Calculated properties

MgCaO2 in #166, -2.4% equibiaxial strain in (0001) by PBEsol => volume 11.0 Å³/atom
MgCuZn2 in #139 by PET-MAD-S 1.6 (machine-learned potential) => volume 14.4 Å³/atom
Y2AgP2O in #12 by MACE-MPA-0 (machine-learned potential) => volume 18.9 Å³/atom
Ti4CN2 in I4/mmm by HSE06 => volume 10.8 Å³/atom
Cd2CuInSe4 in #8 by r2SCAN+rVV10 => volume 26.2 Å³/atom
RuTi3CN in #38 by HSE06 => volume 12.0 Å³/atom
Hg6BeS2Se5 in R3m by PBEsol => volume 26.1 Å³/atom
Co2AlNi2 in C2/m by SevenNet-0 (machine-learned potential) => volume 11.2 Å³/atom
PbBrI in #166, at p = 3 GPa by r2SCAN+D3(BJ) => volume 34.4 Å³/atom
Pb3ZnSeTe3 in Pm by MACE-MPA-0 (machine-learned potential) => volume 36.1 Å³/atom
B2 IrAl in Pm-3m, +1.5% biaxial strain in the (110) plane by r2SCAN-L => volume 13.8 Å³/atom
NiAs-type MgTe, +1.5% equibiaxial strain in (11-20) by MACE-MPA-0 (machine-learned potential) => volume 27.1 Å³/atom; vs experiment: unstrained MgTe (P63mc): volume = 33.00 Å³/atom (diffraction)
Ru2Rh in #187 by vdW-DF3-opt1 => volume 13.5 Å³/atom
In3AlN4 in P-43m by r2SCAN => volume 14.1 Å³/atom
BaMg3La2 in #123, uniaxial strain ∥ [110]: -4.5% by LDA => volume 30.6 Å³/atom
Hg2GeTe4 in #82 by HSE06 => volume 33.5 Å³/atom
SnSiO4 in #82 by PBEsol => volume 17.8 Å³/atom
SO3 in P6322 by PET-OMat-S (machine-learned potential) => volume 7.7 Å³/atom; vs experiment: SO3 (Pna21): volume = 14.34 Å³/atom (diffraction)
AlB2N3 in Cmc21, at 4 GPa by optB88-vdW => volume 7.3 Å³/atom
CaTlI3 in #11 by rVV10 => volume 41.3 Å³/atom
Ca2BiBr in R-3m, +2% uniaxial strain along [0001] by LDA => volume 30.8 Å³/atom
AsCl2Br in P1 by r2SCAN+D3(BJ) => volume 32.1 Å³/atom
Zn4SnSe5 in #139 by PBEsol => volume 20.0 Å³/atom
CsRbH2I4 in #97 by PBEsol+D3 => volume 38.0 Å³/atom
Ba4Se3Te in I4/mmm by WC => volume 37.1 Å³/atom
Be2Zn2Te3S in #6 by SevenNet-l3i5+D3(BJ) (machine-learned potential) => volume 22.7 Å³/atom
Ti2IrSi5 in C222 by TM => volume 13.4 Å³/atom
IrAl7 in Cmmm by PET-OMAD-S (machine-learned potential) => volume 15.0 Å³/atom
YGaAl2N4 in #25 by r2SCAN+SOC => volume 12.3 Å³/atom
La2Pt2IBr in #12 by vdW-DF3-opt1 => volume 30.7 Å³/atom
CaZn2WO6 in #146 by PBEsol => volume 11.8 Å³/atom
NiLi in Pm-3m by r2SCAN => volume 10.8 Å³/atom